[HSEsol+SOC] Ni3Cu2Ga [Cmmm, orthorhombic], (100)-oriented surface, 3.7 Å film: calculated bandgap = 0.0 eV
[HISS+SOC] ScPtNiGa [P63mc]: calculated bandgap = 0.0 eV
[HISS] ZrCuSn [P-6m2]: calculated bandgap = 0.0 eV
[MS2] ordered W0.25Mo0.75 [Fm-3m, cubic]: calculated bandgap = 0.0 eV
[RS-DDH] ScGaAl8N10 [Cm]: calculated bandgap = 4.8 eV
[DFT-PBEsol] BaInP [P4/nmm, tetragonal]: calculated bandgap = 0.0 eV
[DFT-HSE06] Ti5WZn2 [I4/mmm, tetragonal], (100)-oriented surface, 11.3 Å film: calculated bandgap = 0.0 eV
[DFT-HSE06] Zr2TiZn3 [P4/mmm], (101) surface, 9.2 Å film: calculated bandgap = 0.0 eV
[DFT-HSE06] Ca4Mg [P-421c], (001) surface, 15.4 Å film: calculated bandgap = 0.0 eV
[HSEsol] Co6Ni3Cu [Amm2], (010) surface, 12.3 Å film: calculated bandgap = 0.0 eV
[HSE06+D3(BJ)] Hf5S8Se2 [C2/m]: calculated bandgap = 1.7 eV [measured: HfS1.6Se0.4 (alloy, P-3m1): band gap = 1.73 eV (300 K, optical absorption edge)]
[DFT-r2SCAN] CaSiSeO6 [P312, trigonal]: calculated bandgap = 3.7 eV